DFT results

Rh3F4 in Pm-3n; r2SCAN (remark: the magnetic order is undecided); magnetic moment 0.00 μB/atom
V2Hf2C3 in C2/m; r2SCAN; volume 12.1 Å³/atom
TiMoBe4 in P63/mmc; PBEsol; formation energy -0.24 eV/atom
NiCoMoS4 in Pmm2; r2SCAN+rVV10; volume 15.7 Å³/atom
Mo8O21 in R-3m; LDA+U; twist of the spin spiral, by the generalised Bloch theorem 215 ° per nm
Ir5Os2Ru3Re2 in Pm; r2SCAN; magnetic moment 0.00 μB/atom
SnMn2 in P63/mmc; r2SCAN; bulk modulus 69 GPa
Au5CuSe3 in P-3m1; r2SCAN+rVV10; density 10.09 g/cm³; energy above competing phases 181 meV/atom; cohesive energy 3.38 eV/atom
NbPdAgO4 in I4/mmm; r2SCAN (remark: the magnetic order is undecided); largest atomic moment 0.08 μB; magnetisation 0.03 T; size of the spin polarisation at Fermi level 37 %; lead of parallel spins over the best other order 3 meV per magnetic atom
NbHfLaO5 in Pbam; r2SCAN; magnetic moment 0.00 μB/atom
SrPb3Fe4O16B4 in Pm; r2SCAN+U+rVV10; density 6.05 g/cm³; energy above competing phases 17 meV/atom
Ag5Ti3Sr in Pmma; r2SCAN; computed band gap 0.00 eV
Si3As2S3 in Fm-3m; r2SCAN+rVV10; density 2.25 g/cm³; energy above competing phases 73 meV/atom; cohesive energy 4.12 eV/atom
silicon(IV) oxide in P2/m; r2SCAN; bulk modulus 222 GPa [lab value: SiO2 (amorphous): bulk modulus = 38 GPa (293 K)]
IrMn2 in I41/amd; r2SCAN; volume 13.8 Å³/atom
Ta5O7 in P4/mmm; r2SCAN+rVV10; mean voltage with Li down to 0.05 V 0.78 V; capacity for Li down to 0.05 V 369 mAh/g; change of volume with Li down to 0.05 V 79 %
InZn4P5 in Pm; r2SCAN+rVV10; magnetic moment 0.00 μB/atom
ZrTi3N4 in Pm-3m; r2SCAN; bulk modulus 282 GPa
BeCO3 in R-3c; r2SCAN; formation energy -1.79 eV/atom [lab value: BeCO3 (phase not stated): formation enthalpy = -245 kcal/mol (298.15 K)]
Mg3NiFe2O10B2 in Pbam; r2SCAN+U (remark: the magnetic order is undecided); magnetic moment 0.11 μB/atom
Ni5Sc in P63mc; r2SCAN; volume 12.1 Å³/atom [lab value: Ni5Sc (P6/mmm): volume = 12.34 Å³/atom (diffraction)]
Ba2NiRuTe6 in P2; r2SCAN; density 6.29 g/cm³; energy above competing phases 65 meV/atom; cohesive energy 3.83 eV/atom; states at Fermi level 0.20 per eV per atom
Be3MgSiP4 in P63mc; r2SCAN; magnetic moment 0.00 μB/atom
RuSr3Sb3 in Cmce; r2SCAN; density 5.23 g/cm³; energy above competing phases 164 meV/atom; cohesive energy 3.60 eV/atom
Y3MoN5 in P-1; r2SCAN; computed band gap 1.53 eV
K3Mg3Mn2Zn7P9 in P3m1; r2SCAN; gain of a spin spiral over the lowest collinear order 3.5 meV per magnetic atom
MnHoB4 in Pbam; r2SCAN (remark: 4f levels left out); computed band gap 0.00 eV
Y2Sr3Si3 in Pc; r2SCAN; density 3.59 g/cm³; energy above competing phases 35 meV/atom; cohesive energy 4.04 eV/atom; states at Fermi level 0.36 per eV per atom
WIn2N2 in P63/mmc; r2SCAN; density 9.39 g/cm³; cohesive energy 4.73 eV/atom; states at Fermi level 0.23 per eV per atom
K3Na(SeS)(CO3) in P3; HSEsol; formation energy -1.50 eV/atom
MoSbO4 in P-421m; HSE06; magnetic moment 0.00 μB/atom
ZrMnYCaO6 in Cc; r2SCAN; largest atomic moment 3.45 μB; magnetisation 0.38 T; lead of parallel spins over the best other order 24 meV per magnetic atom